{"compound": "ZrFe3K2F12", "space_group": "No. 166", "method": "PBE+U", "largest spin moment on one atom [μB]": 3.780}
{"compound": "Cd2Mg3O5", "space_group": "No. 139", "system": "(100)-plane biaxial strain: +1.2%", "method": "DFT-PBE", "remark": "doubtful", "hole mass (harmonic mean over directions) [m_e]": 0.678}
{"compound": "In6Se5S", "system": "free-standing 2D crystal, uniaxial Δa/a_0 = -1%, with a the shortest lattice vector", "method": "DFT (r2SCAN)", "calculated band gap [eV]": 2.04}
{"compound": "Ti2C", "space_group": "Fd-3m", "method": "DFT-PBE", "density of states within about 0.4 eV of the Fermi level [states/eV per atom]": 0.551}
{"compound": "MnFePtNi", "space_group": "Cmmm", "method": "MACE-MPA-0 (machine-learned potential)", "energy of formation [eV/atom]": -0.10}
{"compound": "SnZrSe4", "space_group": "No. 74", "system": "(100)-plane biaxial strain: +1%", "method": "DFT-PBE", "longest distance from Se to its first shell of neighbours [Å]": 2.837, "strain normal to the (100) plane [%]": -0.594}
{"compound": "half-Heusler TiPtSn", "space_group": "F-43m", "system": "+3% biaxial strain in the (001) plane, other dimensions held", "method": "DFT-PBEsol", "remark": "without LO-TO splitting", "top optical phonon [cm-1]": 201}
{"compound": "In4P3As", "space_group": "R-3m", "system": "-1.6% biaxial strain in the (10-10) plane", "method": "DFT-PBE", "density of states within about 0.2 eV of the Fermi level [states/eV per atom]": 0.519, "energy relative to the unstrained cell [meV/atom]": 4.056, "mean in-plane stress, positive in tension [GPa]": -1.889}
{"compound": "ScYO3", "space_group": "R3c", "method": "DFT-PBEsol", "volume [Å³/atom]": 12.7}
{"compound": "cubic In2Ge2O7", "method": "DFT-PBE", "volume [Å³/atom]": 10.9, "experiment": "In2Ge2O7 (C2/m): volume = 12.73 Å³/atom (300 K, diffraction)"}
{"compound": "Ge2Ga2Te5", "space_group": "No. 164", "method": "rev-vdW-DF2", "lattice constant a [Å]": 4.131, "lattice constant c [Å]": 16.51, "density [g/cm³]": 6.281, "mean distance to the nearest neighbour [Å]": 2.843, "shortest distance from Ge to its first shell of neighbours [Å]": 2.903, "longest distance from Ge to its first shell of neighbours [Å]": 2.975}
{"compound": "BN", "space_group": "No. 42", "method": "DFT (LDA)", "remark": "without LO-TO splitting", "top optical phonon [cm-1]": 1395, "experiment": "BN (hexagonal, AA' stacking, P63/mmc): highest zone-centre phonon = 1367 cm⁻¹ (infrared spectroscopy)"}
{"compound": "GeSi3", "space_group": "Fmm2", "system": "-1.5% uniaxial strain along [001], other dimensions held", "method": "Tersoff (force field)", "energy relative to the unstrained cell [meV/atom]": 1.697, "uniaxial stress, positive in tension [GPa]": -1.662}
{"compound": "YGa2AlN4", "space_group": "Pm", "method": "mBJ", "mean electron mass [m_e]": 0.26}
{"compound": "InScYN3", "space_group": "No. 156", "method": "DFT-PBEsol", "lattice constant a [Å]": 3.322, "lattice constant c [Å]": 15.87, "density [g/cm³]": 6.364, "mean distance to the nearest neighbour [Å]": 2.314}
{"compound": "TlO4Cl", "space_group": "No. 216", "system": "(110)-plane biaxial strain: +2.25%", "method": "DFT-PBE", "density [g/cm³]": 4.173, "mean distance to the nearest neighbour [Å]": 1.761, "shortest distance from O to its first shell of neighbours [Å]": 1.467, "longest distance from O to its first shell of neighbours [Å]": 1.469, "strain normal to the (110) plane [%]": -1.943, "experiment": "unstrained TlO4Cl (Pnma): density = 4.8 g/cm³ (298 K)"}
{"compound": "wurtzite GaN", "space_group": "P63mc", "system": "+0.5% uniaxial strain along [11-20]", "method": "Stillinger-Weber (force field)", "energy relative to the unstrained cell [meV/atom]": 0.251, "uniaxial stress, positive in tension [GPa]": 1.408}
{"compound": "NiNaRbF4", "space_group": "No. 107", "method": "SevenNet-0 (machine-learned potential)", "volume [Å³/atom]": 16.2}
{"compound": "AuCl", "system": "sheet, -1% biaxial strain in its plane", "method": "DFT-PBE", "calculated smallest direct gap [eV]": 2.199}
{"compound": "Si7C6Ge", "space_group": "R3m", "system": "at 8 GPa", "method": "DFT (LDA)", "density of states within about 0.4 eV of the Fermi level [states/eV per atom]": 0.123}
{"compound": "LiNbO2", "space_group": "P63/mmc", "system": "at 4.5 GPa", "method": "DFT-PBE", "mean electron mass [m_e]": 1.70}
{"compound": "PbSnSTe", "space_group": "No. 160", "method": "MACE-MPA-0 (machine-learned potential)", "volume [Å³/atom]": 30.6}
{"compound": "MoS2", "system": "free-standing 2D crystal, uniaxial Δa/a_0 = +2%, with a the shortest lattice vector", "method": "hybrid DFT (HSE06)", "electron affinity [eV]": 4.33}
{"compound": "NiMn2S2Se", "space_group": "No. 156", "system": "(11-20)-plane biaxial strain: -2%", "method": "DFT-PBEsol", "calculated band gap [eV]": 0.00}